Computed values

rhombohedral AgNO₃ (silver(I) nitrate) (R3c, rhombohedral); DFT (PBEsol); C44 11.09 GPa; νH 0.349; longitudinal wave speed cL in a polycrystal 3.078 km s⁻¹; vt (polycrystal) 1.482 km s⁻¹; Debye temperature derived from elastic moduli 212.6 K
hexagonal Ag₄CTe₆O (P6̄2m, hexagonal); SevenNet-0 (machine-learned potential); volume per atom 25.5 Å^3/atom
monoclinic GaSc₅N₆ (Cm, monoclinic); PET-MAD-S 1.6 (machine-learned potential); formation energy -1.80 eV per atom
orthorhombic TaNb₂CN₂ (Imm2, orthorhombic), (001) plane strained biaxially by -3%; MACE-MPA-0 (machine-learned potential); volume per atom 11.0 Å^3/atom
orthorhombic FePtPd₆ (Cmcm, orthorhombic), same cell size and shape as FePtNi₆; DFT (PBEsol); mean distance to the closest neighbouring atom 2.477 Å; mean distance between the palladium site and the 12 closest atoms 2.509 Å
hexagonal boron nitride, (0001) plane strained biaxially by -0.75%; DFT-LDA; volume per atom 8.6 Å^3/atom; vs experiment: unstrained BN (P63/mmc): volume 9.04 Å³/atom (diffraction)
tetragonal Cu₂ZnGeTe₄ (I4̄2m, tetragonal), (001) plane strained biaxially by +0.8%; PBE+D3(BJ); strain-induced change in total energy 0.605 meV per atom; mean in-plane stress σ∥ (positive = tensile) 0.459 GPa
tetragonal YCu₂PS₂ (I4/mmm, tetragonal); MACE-MPA-0 (machine-learned potential) (remark: without LO-TO splitting); highest optical phonon frequency at Γ 286 cm⁻¹
Pb2SnNb3O9 (P-3m1), +1% uniaxial strain along [11-20]; vdW-DF-cx; DOS within ~0.4 eV of EF 0.349 states/eV per atom
tetragonal TiReFeIr (P4mm, tetragonal), same cell size and shape as TiReFeCo; DFT-LDA; mean distance to the closest neighbouring atom 2.459 Å; mean distance between the iridium site and the 14 closest atoms 2.708 Å
hexagonal WSSe (P6̄m2, hexagonal); HSE06 hybrid DFT; computed energy gap 1.27 eV; vs experiment: WSSe (P3m1): optical gap 1.9 eV (film, 1 layer, 0 K, photoluminescence)
Al4NPSb2 (R3m); r2SCAN meta-GGA; DOS within ~0.2 eV of EF 0.092 states/eV per atom
Ta2WMo2 (C2/m); DFT (PBEsol); DOS within ~0.2 eV of EF 0.497 states/eV per atom
CaMg4Ta (P-6m2); MACE-MPA-0 (machine-learned potential); GH 11.23 GPa; Hill Young's modulus EH 30.60 GPa; C11 75.32 GPa; C12 26.87 GPa; C13 21.59 GPa; C33 49.87 GPa
orthorhombic AuSbSn₂O₆ (Pmm2, orthorhombic); HSE06@PBE; computed direct band gap 2.155 eV
hexagonal KScSiO₄ (P6₃, hexagonal); DFT (PBEsol); formation energy -2.94 eV per atom